{"compound": "tetragonal Ti5CuAl4", "space_group": "P4/mmm", "method": "PET-OMat-S (machine-learned potential)", "average volume per atom [Å³/atom]": 16}
{"compound": "RhIn2", "space_group": "P4/mmm", "method": "BEEF-vdW", "bulk modulus [GPa]": 84}
{"compound": "rhombohedral CaTiF6 (calcium hexafluorotitanate)", "space_group": "R-3", "method": "PET-OMat-S (machine-learned potential)", "average volume per atom [Å³/atom]": 18, "measured": "CaTiF6 (R-3m): volume 16.99 Å³/atom (diffraction)"}
{"compound": "tetragonal SbGaO2S", "space_group": "P4mm", "method": "PBEsol", "effective mass of electrons [m0]": 0.30}
{"compound": "Na2BaO2", "space_group": "P-3m1", "method": "vdW-DF-cx", "average volume per atom [Å³/atom]": 17}
{"compound": "tetragonal HfTiSb", "space_group": "P4/nmm", "method": "r²SCAN", "phonon-limited basal-plane resistivity at 300 K [micro-ohm cm]": 19.15, "c-axis electron-phonon resistivity at 300 K [micro-ohm cm]": 57.31, "electron-phonon coupling constant λ": 0.323, "electron mean free path at 300 K [nm]": 7.371}
{"compound": "orthorhombic TiNbMo", "space_group": "Imma", "method": "SevenNet-0 (machine-learned potential)", "lowest zone-centre optic mode frequency (negative when imaginary) [cm⁻¹]": 29.92}
{"compound": "cubic LiCo2Ge", "space_group": "Fm-3m", "method": "r²SCAN-L", "average volume per atom [Å³/atom]": 11, "measured": "volume 11.41 Å³/atom (diffraction)"}
{"compound": "monoclinic ordered AgBTe1.5Se0.5", "space_group": "C2", "method": "PBEsol", "average volume per atom [Å³/atom]": 22}
{"compound": "monoclinic CuInW2O8", "space_group": "C2/c", "method": "PBEsol", "ΔH_f [eV/atom]": -1.9}
{"compound": "monoclinic ordered Ni4Sn0.5Ge0.5", "space_group": "C2/m", "method": "PBEsol+DMFT", "highest long-lived on-site d-electron moment in the paramagnetic (PM) phase [μB]": 0.164, "largest instantaneous d-shell moment m_inst [μB]": 1.008, "m*/m_band": 1.714}
{"compound": "orthorhombic VIr", "space_group": "Pmma", "system": "in the unit cell of CrIr", "method": "r²SCAN", "remark": "without LO-TO splitting", "highest-frequency Γ mode without LO–TO splitting [cm⁻¹]": 295}
{"compound": "rhombohedral InTe (indium monotelluride)", "space_group": "R3m", "system": "-4.5% (0001) biaxial strain, out-of-plane dimension fixed", "method": "optB86b-vdW", "theoretical minimum direct band gap [eV]": 0.976, "measured": "unstrained InTe (I4/mcm): band gap 0.22 eV (polycrystal, optical absorption)"}
{"compound": "cubic RuCo2Ga", "space_group": "Fm-3m", "system": "in the unit cell of FeCo2Ga", "method": "r²SCAN", "magnetization M [μB per atom]": 1.2}
{"compound": "tetragonal Pt6InGe", "space_group": "P4/mmm", "method": "r²SCAN", "average volume per atom [Å³/atom]": 16}
{"compound": "tetragonal ordered Mg0.5Zn0.5BeS2", "space_group": "P-42m", "system": "(001) plane strained biaxially by +1%", "method": "HSE06", "theoretical band gap E_g [eV]": 4.2}
{"compound": "monoclinic Ag2HgSiS2Se2", "space_group": "C2", "method": "vdW-DF2", "lowest zone-centre optic mode frequency (negative when imaginary) [cm⁻¹]": 22.89}
{"compound": "LaTi2Ni", "space_group": "P4/mmm", "method": "r²SCAN+rVV10", "remark": "doubtful", "average band velocity magnitude at E_F [10⁵ m/s]": 2.348}
{"compound": "tetragonal KHI2", "space_group": "I4/mcm", "system": "(001) plane strained biaxially by +3%", "method": "PBEsol", "strain energy E_s [meV per atom]": 5.025, "mean biaxial stress (tension positive) [GPa]": 0.764}
{"compound": "kesterite MgCu2SnSe4", "system": "under +4.5% shear between [110] and [001]", "method": "PBEsol", "strain energy E_s [meV per atom]": 4.347, "shear stress component [GPa]": 1.323}
{"compound": "PbSnSSe", "space_group": "R3m", "system": "-1% biaxial strain in the (0001) plane", "method": "r²SCAN", "remark": "doubtful", "c lattice constant [angstrom]": 20.99, "mean distance to the closest neighbouring atom [angstrom]": 2.953, "minimum first-shell coordination distance d_min of S [angstrom]": 2.915, "maximum distance from S to its first-shell neighbors [angstrom]": 2.986, "perpendicular strain ε_⊥ along the (0001) normal [%]": 1.028}
{"compound": "tetragonal MgPt2In", "space_group": "P4/mmm", "method": "PBEsol", "lowest zone-centre optic mode frequency (negative when imaginary) [cm⁻¹]": 88.23, "phonon-limited basal-plane resistivity at 300 K [micro-ohm cm]": 5.001, "c-axis electron-phonon resistivity at 300 K [micro-ohm cm]": 2.449, "electron-phonon coupling constant λ": 0.162, "electron mean free path at 300 K [nm]": 35.83}
{"compound": "tetragonal ordered GaP0.8Sb0.2", "space_group": "I-4m2", "method": "MACE-MPA-0 (machine-learned potential)", "shear modulus (VRH average) [GPa]": 37.66, "modulus of elasticity (Hill average) [GPa]": 96.23, "elastic constant C11 [GPa]": 124.0, "elastic constant C12 [GPa]": 37.30, "elastic constant C13 [GPa]": 55.75, "elastic constant C33 [GPa]": 103.5}
{"compound": "hexagonal Nb2P3", "space_group": "P-6m2", "method": "mBEEF", "DOS within ~0.2 eV of E_F [states/eV per atom]": 0.724}